At the revPBE+D3 level, RbKBrI (space group P4/mmm, #123) shows a bulk modulus of 11 GPa.

At the PET-MAD-S 1.6 (machine-learned potential) level, Al4P3N (space group P-43m, #215) shows a bulk modulus of 104 GPa.

According to PET-OMat-S (machine-learned potential), In6PSb5 (space group P-4m2, #115) has a bulk modulus of 41 GPa.

At the GGA-PBEsol level, Cs3Sr (space group Pm-3m, #221) (in the Rb3Sr lattice) shows a bulk modulus of 5 GPa.

At the MACE-MPA-0 (machine-learned potential) level, GaAl (space group R-3m) shows a bulk modulus of 71 GPa.

At the CHGNet 0.3.0 (machine-learned potential) level, wurtzite aluminum phosphide shows a bulk modulus of 82 GPa. In the lab, AlP (F-43m) shows a bulk modulus of 95 GPa.

At the Stillinger-Weber (force field) level, Cd6S4SeTe (space group P3m1, #156) shows a bulk modulus of 57 GPa.

At the MACE-MPA-0 (machine-learned potential) level, KLi2AuO2 (space group Ama2, #40) shows a bulk modulus of 27 GPa.

According to GGA-PBEsol, YGa2N3 (space group Immm, #71) has a bulk modulus of 190 GPa.

At the GGA-PBEsol level, Mg6S4SeTe (space group P3m1, #156) shows a bulk modulus of 51 GPa.

According to GGA-PBE, CdZnSSe (space group P3m1, #156) has a bulk modulus of 52 GPa.

At the MACE-MPA-0 (machine-learned potential) level, Ge5SiN8 (space group R-3m, #166) shows a bulk modulus of 206 GPa.

According to GGA-PBE, TiTaRu2 (space group P4/mmm) has a bulk modulus of 232 GPa.

At the r2SCAN meta-GGA level, zinc-blende indium antimonide shows a bulk modulus of 44 GPa. In experiments on InSb (F-43m), the bulk modulus is 46.9 GPa.

According to GGA-PBE, PtCd2 (space group Fm-3m, #225) has a bulk modulus of 81 GPa.

At the r2SCAN meta-GGA level, diamond cubic Si (space group Fd-3m) shows a bulk modulus of 96 GPa. In the lab, it shows a bulk modulus of 97.88 GPa (diamond).

According to r2SCAN meta-GGA, InAlBi2 (space group Amm2) has a bulk modulus of 41 GPa.

According to SevenNet-l3i5 (machine-learned potential), ScAlO3 (scandium aluminate) (space group Cm, #8) has a bulk modulus of 158 GPa. In experiments on ScAlO3 (GdFeO3-type perovskite, Pnma), the bulk modulus is 218 GPa (isothermal, from high-pressure compression).

At the SevenNet-l3i5 (machine-learned potential) level, Hf2CO (space group R-3m, #166) shows a bulk modulus of 199 GPa.

According to DFT-LDA, B2 IrAl (space group Pm-3m, #221) has a bulk modulus of 261 GPa.

According to SevenNet-l3i5+D3(BJ) (machine-learned potential), AgLiTaNbO6 (space group R3, #146) has a bulk modulus of 85 GPa.

At the AM05 level, NiAl (nickel monoaluminide) (space group R-3m, #166) (initialized in the CuPt-type phase) shows a bulk modulus of 159 GPa. In the lab, NiAl (Pm-3m) shows a bulk modulus of 166 GPa.

At the PET-OMAD-S+D3(BJ) (machine-learned potential) level, zinc-blende indium nitride shows a bulk modulus of 138 GPa. Experimentally, InN (wurtzite, P63mc) has a bulk modulus of 139 GPa (from measured elastic constants).

At the MACE-MPA-0 (machine-learned potential) level, V4Co7Ge6 (space group Im-3m, #229) shows a bulk modulus of 170 GPa.

At the PET-OMat-S+D3(BJ) (machine-learned potential) level, InSc5GaN7 (space group Cm, #8) shows a bulk modulus of 200 GPa.

At the MACE-MPA-0 (machine-learned potential) level, TiTaNbRu9 (space group P4mm, #99) shows a bulk modulus of 246 GPa.

At the GGA-PBEsol level, half-Heusler ScAuSn shows a bulk modulus of 99 GPa.

At the SevenNet-0 (machine-learned potential) level, RuNiSn8 (space group I-4c2, #120) shows a bulk modulus of 65 GPa.

At the MACE-MPA-0 (machine-learned potential) level, Ca2ZnO3 (space group Immm) shows a bulk modulus of 117 GPa.

At the PET-OMAD-S (machine-learned potential) level, YGa2AlN4 (space group P2/m) shows a bulk modulus of 187 GPa.

According to GGA-PBE, Sc2AlN3 (space group R3, #146) has a bulk modulus of 143 GPa.

According to r2SCAN meta-GGA, Tc (technetium) (space group Fm-3m, #225) has a bulk modulus of 322 GPa. As measured, Tc (P63/mmc) has a bulk modulus of 288 GPa (X-ray diffraction in a diamond anvil cell to 67 GPa).